Simulation summary

Compound, Space group, System, Theory, Result, measured
calcium indium bromide CaInBr3, -, "(010)-oriented film, about 14 Å thick, with silver in place of the outermost indium", HISS+SOC, computed minimum direct band gap 4.147 eV, -
AlB2P2As, C2, "(100) surface, 10.3 Å film", vdW-DF3-opt1, computed minimum direct band gap 0.568 eV, -
HNa2PZn(010), "P21/m, monoclinic", 9.9 Å slab, r²SCAN, computed minimum direct band gap 2.109 eV, -
AgScSeSrTe2(010), "Cmcm, orthorhombic", 14.1 Å slab, HSE06, computed minimum direct band gap 1.399 eV, -
mercury bromide HgBr2, "P-3m1, trigonal", -, r²SCAN+rVV10, computed minimum direct band gap 2.123 eV, HgBr2 (Cmc21): band gap = 3.6 eV
rubidium potassium phosphide RbK2P, "Fm-3m, cubic", "(110) facet, 11.2 Å slab", MS1, computed minimum direct band gap 0.590 eV, -
ordered In0.5Ga0.5Se, "Pmma, orthorhombic", -, HSE12s, computed minimum direct band gap 1.561 eV; directionally averaged hole effective mass (harmonic mean) 0.340 m_0, -
AlAsGeSr2(010), "P21/m, monoclinic", 12.8 Å slab, HISS, computed minimum direct band gap 0.804 eV, -
AgBO4Zn2(100), "I-42m, tetragonal", 7.1 Å slab, HSE06, computed minimum direct band gap 2.164 eV, -
GeSe, "R-3m, rhombohedral", "nanosheet, 4-layer stack", HSE06, computed minimum direct band gap 0.786 eV; directionally averaged hole effective mass (harmonic mean) 0.407 m_0, "GeSe (Pnma): smallest direct gap = 1.52 eV (nanostructure, 4 layers, diffuse reflectance)"
AcClS(110), "F-43m, cubic", 17.2 Å slab, r²SCAN+rVV10, computed minimum direct band gap 3.537 eV, -
magnesium copper arsenide MgCuAs, "P3m1, trigonal", "(11-20) facet, 6.2 Å slab", HSE06, computed minimum direct band gap 0.666 eV, -
O3SSr(010), "P21/m, monoclinic", 10.5 Å slab, LDA, computed minimum direct band gap 3.930 eV, -
HSSc(11-20), "P-6m2, hexagonal", 3.5 Å slab, HSE06, computed minimum direct band gap 1.386 eV, -
silver zinc gallium sulfide AgZnGaS3, "Cm, monoclinic", -, r²SCAN, computed minimum direct band gap 1.321 eV, -
H2INa3, -, "(100)-oriented film, thickness t ≈ 9 Å (ordered-cell indices), Rb substitution at the outermost Na sites", HSE06, computed minimum direct band gap 3.600 eV, -